DFT results

Ti₂₄W₃₂C₃₉ (space group R-3m) was studied in DFT-r2SCAN, where its enthalpy of formation equals -0.57 eV per atom. Within DFT-r2SCAN, GaSi (space group R-3m) is found to have an enthalpy of formation of 0.11 eV per atom. HfW₂ (space group P6₃/mmc) (spin-paired calculation) was studied in DFT-r2SCAN, where its enthalpy of formation equals -0.14 eV per atom. BiCd2Cl7 (space group P21) was studied in rev-vdW-DF2, where its enthalpy of formation equals -1.14 eV per atom. Within DFT-r2SCAN, In₂O (space group Cccm) is found to have an enthalpy of formation of -0.96 eV per atom. HfSbSiSe₆ (space group C2/m) was studied in r2SCAN+rVV10, where its enthalpy of formation equals -0.72 eV per atom. Ta₆GeBi (space group P4/nmm) was studied in DFT-r2SCAN, where its enthalpy of formation equals -0.10 eV per atom. SrTaCu₂As₃ (space group Pnna) was studied in DFT-r2SCAN, where its enthalpy of formation equals -0.56 eV per atom. Within DFT-r2SCAN, Mo₄RhB₄ (space group C2/m) is found to have an enthalpy of formation of -0.40 eV per atom. Zr₂SnS₆ (space group P3m1) was studied in r2SCAN+rVV10, where its enthalpy of formation equals -1.37 eV per atom. Within DFT-r2SCAN, GaAlBN3 (space group Pmm2) is found to have an enthalpy of formation of -0.97 eV per atom. Ag2BiGeO5 (space group Pbca) was studied in r2SCAN+rVV10, where its enthalpy of formation equals -1.01 eV per atom. SrInRuO₅ (space group P2₁2₁2₁) was studied in r2SCAN+rVV10, where its enthalpy of formation equals -1.96 eV per atom. Within r2SCANh, NaLuZnWO₆ (space group P2₁) is found to have an enthalpy of formation of -2.60 eV per atom. TbZrVO₆ (space group Pc) was studied in DFT-r2SCAN, where its enthalpy of formation equals -3.42 eV per atom. CrO(SO4) (space group C2/c) was studied in r2SCAN+U, where its enthalpy of formation equals -1.69 eV per atom. Within DFT-r2SCAN, ZrMo₂O₅ (space group Pmmn) is found to have an enthalpy of formation of -2.38 eV per atom. CaIr₂O₅ (space group Pbam) was studied in DFT-r2SCAN, where its enthalpy of formation equals -1.48 eV per atom. Ti2Fe2GaC3 (space group P63/mmc) was studied in DFT-PBEsol, where its enthalpy of formation equals -0.54 eV per atom. Within DFT-r2SCAN, Au₂InSn₂Si₃ (space group P3m1) is found to have an enthalpy of formation of -0.03 eV per atom. TiGe5 (space group I4/mcm) was studied in DFT-r2SCAN, where its enthalpy of formation equals 0.04 eV per atom. Within DFT-r2SCAN, SrSc₂TiS₆ (space group P6₃/mcm) (spin-paired calculation) is found to have an enthalpy of formation of -2.04 eV per atom. Within DFT-HSE06, Sr₂YMn₂FeO₉ (space group P-3c1) is found to have an enthalpy of formation of -2.44 eV per atom. When NbO2 (I41/a) is measured, the formation enthalpy is -796 kJ/mol, or -2.75 eV/atom (298 K, thermochemical tables). Within r2SCANh, alpha-NbO₂ is found to have an enthalpy of formation of -2.81 eV per atom.